Computed values

1. beta-cristobalite silicon(IV) oxide [I-42d]: HSE06 calculated lowest direct bandgap 7.551 eV; vs measured: SiO2 (P42/mnm): optical gap = 8.75 eV (single crystal, 290 K, optical absorption threshold)
2. KMgAsCl6 [P312], fixed KMgSbCl6 cell: HSE06 calculated lowest direct bandgap 4.481 eV
3. MgHgSn2P4 [I-4], +1.6% uniaxial strain along [001]: vdW-DF-cx calculated lowest direct bandgap 0.474 eV
4. ordered Mg0.4Zn0.6S0.2Se0.8 [R3m], ε_biax = +0.8% in the (10-10) plane: HSE06 calculated lowest direct bandgap 2.551 eV, E(ε) − E(0) 0.950 meV per atom, half-trace of the in-plane stress tensor (compression negative) 0.796 GPa
5. zinc-blende cadmium(II) selenide, +3% biaxial strain in (111), no Poisson relaxation: PBE0 calculated lowest direct bandgap 1.661 eV; vs measured: unstrained CdSe (zincblende, F-43m): band gap = 1.7 eV (300 K)
6. CaPtO3 [Cmcm]: r2SCANh calculated lowest direct bandgap 2.749 eV
7. InS [Pnnm]: r2SCAN+rVV10 calculated lowest direct bandgap 2.018 eV; vs measured: smallest direct gap = 2.58 eV (orthorhombic, single crystal, 10 K, optical absorption)
8. Rb5AuO2Te [P4/mmm]: LAK calculated lowest direct bandgap 1.167 eV
9. ZnAlAsS [R3m], ε_biax = -3.6% in the (0001) plane: LC-ωPBE calculated lowest direct bandgap 6.935 eV
10. NaAlZrO4 [I-4]: PBEsol+SOC calculated lowest direct bandgap 4.270 eV
11. ferroelectric lithium metatantalate, ε_biax = +1.5% in the (0001) plane: DD-r2SCANH calculated lowest direct bandgap 5.893 eV; vs measured: unstrained LiTaO3 (R3c): smallest direct gap = 4.9 eV (298 K)
12. Cs2OsO2F4 [C2/m]: r2SCANh calculated lowest direct bandgap 2.708 eV
13. AlB2PAs2 [Imm2], pressurized to 15 GPa: r2SCAN50 calculated lowest direct bandgap 4.104 eV
14. MgCN2 (magnesium carbodiimide) [R-3m]: evGW0@r2SCAN calculated lowest direct bandgap 7.022 eV
15. 2H-Si0.5Ge0.5, applied [11-20]–[0001] shear of +3.6%: GFN1-xTB (tight binding) calculated lowest direct bandgap 1.019 eV
16. CaZn2P2 [P-3m1]: GLLB-SC calculated lowest direct bandgap 1.645 eV
17. Al4NP2As [P-4m2]: vdW-DF3-opt1 calculated lowest direct bandgap 0.961 eV
18. Hf5S3Se5Te2 [P3m1], +3% biaxial strain in the (0001) plane: HISS calculated lowest direct bandgap 1.161 eV
19. BeZn2S3 (beryllium zinc sulfide) [P3m1], pressurized to 1 GPa: HISS calculated lowest direct bandgap 4.687 eV
20. AlN [Fm-3m]: vdW-DF-C09 calculated lowest direct bandgap 5.574 eV; vs measured: AlN (F-43m): smallest direct gap = 5.93 eV (film, spectroscopic ellipsometry)
21. Ba5Se4Te [I4/m], on the lattice of Sr5Se4Te: LDA calculated lowest direct bandgap 1.349 eV
22. NiPtAg2O4 (nickel platinum silver oxide) [P2/m]: HSE06 calculated lowest direct bandgap 2.174 eV
23. TlKCl2 [R-3m]: HSE12s calculated lowest direct bandgap 4.704 eV
24. Al3BP4 [P-4m2]: HSE06 calculated lowest direct bandgap 1.743 eV